Formula  Space group  Case  Theory  Remark  Result  experiment
Pb₂Hg₂S₃Se  P3m1, no. 156  -  DFT (PBE)  -  hole mass (harmonic mean over directions) 0.227 m_e  -
Mg₂Ni₃Ga  R-3m, no. 166  +3% uniaxial strain along [1-100]  DFT (PBEsol)  -  density of states within about 0.2 eV of the Fermi level 0.469 states/eV per atom; energy relative to the unstrained cell 6.279 meV/atom; uniaxial stress, positive in tension 5.046 GPa  -
Ag2InSbO5  P4mm  -  DFT (PBE)  -  volume 15.0 Å³/atom  -
RuVO4  Cmmm  -  DFT (PBEsol)  -  volume 9.9 Å³/atom  -
cassiterite (SnO₂)  -  +1.5% uniaxial strain along [001]  DFT-LDA  -  volume 11.8 Å³/atom  unstrained SnO2 (P42/mnm): volume 11.97 Å³/atom (diffraction)
LiYCu4  F-43m  -2.25% uniaxial strain along [110], other dimensions held  DFT-LDA  -  theoretical band gap 0.00 eV  -
Ni₃Cd₃S₄  Pm, no. 6  -  DFT-LDA  doubtful  density of states within about 0.2 eV of the Fermi level 0.310 states/eV per atom  -
RhAuPb₄  I422, no. 97  +1.6% uniaxial strain along [110]  DFT (r2SCAN)  -  density of states within about 0.2 eV of the Fermi level 0.492 states/eV per atom  -
W₃MoS₃Se₅  P3m1, no. 156  -3% uniaxial strain along [11-20]  HSE06@PBE  -  theoretical smallest direct gap 2.093 eV  -
Ti₂NbCo₈Cu  Pmm2, no. 25  +2% biaxial strain in the (001) plane  DFT (r2SCAN)  -  theoretical band gap 0.00 eV  -
Ni₃FeGaGe₃  Pmc2₁, no. 26  -  DFT (PBE)  -  largest spin moment on one atom 1.200 μB  -
Pb₂NbTiO₆  P4/mmm, no. 123  +3.6% biaxial strain in the (110) plane, other dimensions held  PET-OMat-S (machine-learned potential)  -  energy relative to the unstrained cell 37.84 meV/atom; mean in-plane stress, positive in tension 11.65 GPa  -
hcp Ir  P6₃/mmc, no. 194  -  DFT (PBEsol)  -  volume 14.2 Å³/atom  Ir (Fm-3m): volume 14.15 Å³/atom (diffraction)
SnI2  R-3m  -  r²SCAN+rVV10  -  theoretical band gap 1.98 eV  SnI2 (C2/m): band gap 2.4 eV
Mo3ReS4Se4  P-6m2  -1% biaxial strain in the (0001) plane  PBE+D3(BJ)  -  lattice constant a 3.196 Å; lattice constant c 24.63 Å; density 6.996 g/cm³; mean distance to the nearest neighbour 2.446 Å; shortest distance from S to its first shell of neighbours 2.390 Å; longest distance from S to its first shell of neighbours 2.402 Å  -
La₂PbHfO₆  R-3, no. 148  at 8 GPa  DFT (PBE)  -  theoretical band gap 2.06 eV  -